[DFT-PBE] Zr6CN5 (C2/m): mean atomic volume = 12 Å³/atom
[DFT-r2SCAN] cubic manganese disulfide (Pa3̄, No. 205): density of states within about 0.4 eV of the Fermi energy = 0.314 states/eV per atom, electron spin polarization in an energy window around EF = -96.14 %, largest on-site spin moment = 1.178 μB [observed: MnS2 (pyrite, Pa-3): ordered moment 5 μB (for Mn)]
[DFT-PBEsol] monoclinic Sr₅SbP₂O₁₂ (P2/m, No. 10): ΔHf = -2.5 eV atom⁻¹
[DFT-PBEsol] rhombohedral Zn₅SeTe₄ (R3m, No. 160): ΔHf = -0.4 eV atom⁻¹
[PET-OMat-S+D3(BJ) (machine-learned potential)] vacancy-ordered double perovskite Rb2SnBr6 (Fm-3m), In substituting for Sn, 1 in 4: energy of substitution = 0.7 eV
[PET-OMAD-S (machine-learned potential)] cubic sodium hydride (Fm3̄m, No. 225): mean atomic volume = 14 Å³/atom [observed: volume 14.53 Å³/atom (diffraction)]
[PBE+D3(BJ)] tetradymite-type Bi₂Te₂Se, 2D slab, 1L: electron effective mass m* = 0.09 m0
[DFT-PBEsol] tetragonal CdPt₅P (P4/mmm, No. 123): density of states within about 0.4 eV of the Fermi energy = 0.416 states/eV per atom